Calculations on 2H-zinc sulfide with GGA-PBEsol yield a C33 of 148.0 GPa and a C44 of 28.34 GPa. When it is measured, the C33 is 140.8 GPa and the C44 is 29 GPa (single crystal, ultrasonic).
With LDA, we obtain for GeS (R3m) a C33 of 72.71 GPa, a C44 of 63.35 GPa, a VRH Poisson's ratio of 0.212, a speed of sound (longitudinal, polycrystalline) of 5.117 km s⁻¹, a transverse elastic wave velocity in the polycrystal of 3.094 km s⁻¹ and a θ_D from elastic constants of 380.7 K.
Calculations on alpha-cristobalite-like carbon dioxide (P4_12_12) with GGA-PBE yield a C33 of 211.7 GPa, a C44 of 186.3 GPa, a VRH Poisson's ratio of 0.109, a speed of sound (longitudinal, polycrystalline) of 9.873 km s⁻¹, a transverse elastic wave velocity in the polycrystal of 6.541 km s⁻¹ and a θ_D from elastic constants of 1073 K. Experiment gives CO2 (Pa-3) a Poisson's ratio of 0.26 (80 K), a longitudinal speed of sound of 2.9 km/s (80 K, sound velocity measurement by Yamashita and Kato) and a transverse speed of sound of 1.65 km/s (80 K, sound velocity measurement by Yamashita and Kato). Experiment gives CO2 (solid, Pa-3) a Debye temperature of 140 K (calorimetric, from low-temperature heat capacity).
Calculations on ScAlO3 (R3m) with vdW-DF2 yield a C33 of 267.4 GPa, a C44 of 114.7 GPa, a VRH Poisson's ratio of 0.274, a speed of sound (longitudinal, polycrystalline) of 9.093 km s⁻¹, a transverse elastic wave velocity in the polycrystal of 5.078 km s⁻¹ and a θ_D from elastic constants of 754.4 K. As measured, ScAlO3 (Pnma) has a longitudinal speed of sound of 9.25 km/s (polycrystal, bulk density 4.15 g/cm3). As measured, ScAlO3 (perovskite, Pnma) has a transverse speed of sound of 5.72 km/s (isotropic aggregate value).
With GGA-PBEsol, we obtain for ordered Sc0.75Ga0.25N (P4/mmm) (with the lattice vectors of Sc3InN4) a C33 of 247.0 GPa, a C44 of 147.3 GPa, a VRH Poisson's ratio of 0.190, a speed of sound (longitudinal, polycrystalline) of 8.294 km s⁻¹, a transverse elastic wave velocity in the polycrystal of 5.131 km s⁻¹ and a θ_D from elastic constants of 745.0 K.
Calculations on zinc metastannate (R-3) (with the lattice vectors of ZnGeO3) with GGA-PBEsol yield a C33 of 340.4 GPa and a C44 of 63.43 GPa.
With r²SCAN, we obtain for InScO3 (R3c) a C33 of 244.6 GPa and a C44 of 76.87 GPa.
With GGA-PBEsol, we obtain for hexagonal tungsten trioxide (P6/mmm) a C33 of 595.0 GPa, a C44 of 59.58 GPa, a VRH Poisson's ratio of 0.241, a speed of sound (longitudinal, polycrystalline) of 7.306 km s⁻¹, a transverse elastic wave velocity in the polycrystal of 4.269 km s⁻¹ and a θ_D from elastic constants of 570.5 K. As measured, WO3 (phase not stated) has a Debye temperature of 380 K (1 to 55 K, calorimetric, heat capacity).
Calculations on Ga2PbH2 (P-3m1) with GGA-PBEsol yield a C33 of 61.35 GPa, a C44 of 31.19 GPa, an in-plane Drude plasma frequency of 3.782 eV, a Drude plasma energy ħω_p along the c axis of 2.034 eV, a bulk resistivity × MFP, basal plane of 26.14 10⁻¹⁶ Ω m² and a VRH Poisson's ratio of 0.295.
With rVV10, we obtain for zinc chloride (R-3m) a C33 of 31.19 GPa, a C44 of 6.23 GPa and a VRH Poisson's ratio of 0.312.
Calculations on BiMgK (P4/nmm) with RPBE yield a C33 of 24.46 GPa, a C44 of 9.25 GPa, a VRH Poisson's ratio of 0.226, a speed of sound (longitudinal, polycrystalline) of 2.800 km s⁻¹, a transverse elastic wave velocity in the polycrystal of 1.666 km s⁻¹ and a θ_D from elastic constants of 165.6 K. Measurements on it find a Debye temperature of 212 K (single crystal, calorimetric, T^3 term of heat capacity).
Calculations on sodium lanthanum titanate (P4/mmm) (under an applied pressure of 12 GPa) with revPBE+U yield a C33 of 376.5 GPa and a C44 of 85.99 GPa.